1. Hf2Ti3Mn [R-3m, No. 166]: SCAN density of states within about 0.2 eV of the Fermi level 1.139 states/eV per atom
2. FeTaCSe2 [P3m1, No. 156]: HSE06+D3(BJ) bulk modulus 87 GPa
3. LiLaTe2 [P3m1, No. 156]: DFT (PBEsol) elastic constant C13 16.71 GPa, elastic constant C33 39.77 GPa, elastic constant C44 1.18 GPa, Poisson's ratio (Hill average) 0.391
4. Na2YScSe2S2 [P2/m]: optPBE-vdW shear modulus (Hill average) 30.72 GPa, Young's modulus (Hill average) 75.36 GPa, highest zone-centre vibration of the computed cell 274.9 cm⁻¹, energy of mixing from Na2YScSe4 and Na2YScS4 in the P2/m structure 4.982 meV/atom, Poisson's ratio (Hill average) 0.227, longitudinal speed of sound in a polycrystal 4.916 km/s
5. BaZnMgTe3 [Cmcm, No. 63]: r2SCAN+D3(BJ)-ATM (remark: doubtful) mean electronic relative permittivity 8.370, long-wavelength refractive index (mean over directions) 2.893
6. RhPdZnAl [P4mm, No. 99], 6 GPa: MACE-MPA-0 (machine-learned potential) volume 13.5 Å³ per atom
7. Ca2IrAgC [P4/mmm, No. 123]: SCAN formation energy -0.36 eV per atom
8. PdNiO2 [R-3m, No. 166], ε_biax = -0.5% in the (0001) plane: r2SCAN meta-GGA lattice constant a 2.844 Å, lattice constant c 17.96 Å, density 7.805 g/cm³, mean distance to the nearest neighbour 1.939 Å, shortest distance from Ni to its first shell of neighbours 1.917 Å, longest distance from Ni to its first shell of neighbours 1.917 Å
9. NbAu2 [P6/mmm], at 4 GPa: r2SCAN meta-GGA lowest optical phonon at the zone centre (negative if imaginary) 58.80 cm⁻¹
10. InAl4P5 [Imm2]: r2SCAN+D3(BJ) (remark: doubtful: it includes the strain energy of another functional's geometry) formation energy -0.65 eV per atom
11. Cs2KNaOI2 [Immm, No. 71], ε_biax = -2.4% in the (001) plane: r2SCAN meta-GGA volume 36.6 Å³ per atom
12. Ti2PdSi2 [Immm, No. 71]: r2SCAN+SOC density of states within about 0.2 eV of the Fermi level 0.695 states/eV per atom
13. SrBe2P2 [I4/mmm, No. 139]: SCAN formation energy -0.84 eV per atom
14. SrGeV2O8 [C2/m, No. 12]: r2SCAN meta-GGA calculated band gap 3.43 eV
15. Zr2AuC [P63/mmc, No. 194]: TM formation energy -0.70 eV per atom
16. ZnInGaS3Te [P1, No. 1]: PET-OMAD-S+D3(BJ) (machine-learned potential) volume 23.4 Å³ per atom
17. L12 titanium trialuminide [Pm-3m, No. 221]: DFT (PBEsol) (remark: without LO-TO splitting) highest zone-center phonon frequency 353 cm⁻¹
18. Al4TeSeS2Br4 [P1]: MACE-MPA-0+D3(BJ) (machine-learned potential) bulk modulus 15 GPa
19. HgTl2F2 [I4/mmm]: PET-MAD-S 1.6 (machine-learned potential) volume 25.1 Å³ per atom
20. BeCdSn2Bi4 [I-4, No. 82]: HSE06 hybrid DFT calculated band gap 0.00 eV
21. monoclinic gallium oxide, ε_biax = -1.5% in the (010) plane: DFT (PBEsol) volume 10.4 Å³ per atom [expt.: unstrained Ga2O3 (C2/m): volume 10.44 Å³/atom (273 K, diffraction)]
22. anatase-type tin dioxide: PET-OMat-S (machine-learned potential) (remark: without LO-TO splitting) highest zone-center phonon frequency 699 cm⁻¹ [expt.: SnO2 (rutile, P42/mnm): highest zone-centre phonon 776 cm⁻¹ (single crystal, B2g, Raman)]
23. Ti3Ru [Cmcm]: DFT (PBEsol) formation energy -0.37 eV per atom
24. Y3AlSb4 [R3m, No. 160]: SevenNet-0 (machine-learned potential) bulk modulus 38 GPa